YSF (Pnma, orthorhombic) (ε_biax = -3% in the (001) plane, all other strains zero) was studied in r²SCAN, where its lowest optical phonon at the zone centre (negative if imaginary) equals 41.66 cm⁻¹, its mean electronic relative permittivity equals 4.285 and its long-wavelength refractive index (mean over directions) equals 2.070.

Cd2ZnHgTe4 (Pm, monoclinic) was studied in Stillinger-Weber (force field), where its bulk modulus equals 45 GPa.

LaTeO3F (P-1, triclinic) (+0.5% strain applied along the [100] axis) was studied in PBEsol, where its lowest optical phonon at the zone centre (negative if imaginary) equals 35.38 cm⁻¹, its mean electronic relative permittivity equals 3.323 and its long-wavelength refractive index (mean over directions) equals 1.823.

Within MACE-MPA-0 (machine-learned potential), A15 Ta3Pt is found to have a volume of 17.1 Å³/atom.

Within PBEsol, Zn5Se4Te (R3m, rhombohedral) (remark: without LO-TO splitting) is found to have a highest zone-center phonon of 238 cm-1.

RuIrAu2 (I-4m2, tetragonal) was studied in PBEsol, where its bulk modulus equals 260 GPa.

Within r²SCAN, Si3Ge2Sn (I-4m2, tetragonal) is found to have a volume of 23.1 Å³/atom.

As measured, CdSe (P63mc) has a volume of 28.05 Å³/atom (diffraction). Within HSE06, CdSe (P4_2/mnm, tetragonal) is found to have a volume of 30.5 Å³/atom.

ZnRuAs (P-62m) was studied in r²SCAN, where its density of states within about 0.2 eV of the Fermi level equals 0.363 states/eV per atom.

SrSn4S5 (Immm) was studied in vdW-DF2, where its formation energy equals -0.96 eV/atom.

Mg3ZnS2SeTe (Pm) was studied in PET-OMat-S (machine-learned potential), where its shear modulus (Hill average) equals 18.09 GPa, its Young's modulus (Hill average) equals 48.23 GPa, its highest zone-centre vibration of the computed cell equals 321.3 cm⁻¹, its energy of mixing from Zn4S2SeTe and Mg4S2SeTe in the Pm structure equals -19.38 meV/atom, its Poisson's ratio (Hill average) equals 0.333 and its longitudinal speed of sound in a polycrystal equals 4.674 km/s.

Al4PAs2Sb (P-42m, tetragonal) (+1.2% strain applied along the [110] axis) was studied in PET-OMat-S (machine-learned potential), where its volume equals 24.5 Å³/atom.

Within MACE-MPA-0 (machine-learned potential), Sr4PtAu (P-1, triclinic) is found to have a volume of 41.5 Å³/atom.

ZnAsS3 (C2/m, monoclinic) (+0.5% equibiaxial strain in (001)) was studied in r2SCAN+D3(BJ), where its lowest optical phonon at the zone centre (negative if imaginary) equals 51.41 cm⁻¹.

As measured, Ga2O3 (C2/m) has a refractive index of 1.92 (at 589 nm). As measured, Ga2O3 (β, C2/m) has an electronic permittivity of 3.6. Ga2O3 (R-3) was studied in r2SCAN+D3(BJ)-ATM, where its lowest optical phonon at the zone centre (negative if imaginary) equals 135.6 cm⁻¹, its mean electronic relative permittivity equals 3.849, its long-wavelength refractive index (mean over directions) equals 1.962 and its birefringence (extraordinary less ordinary index) equals -0.089.

YScGaN3 (P3m1, trigonal) (+1.5% [1-100] uniaxial strain, lateral dimensions fixed) was studied in HSE06, where its computed smallest direct gap equals 2.912 eV.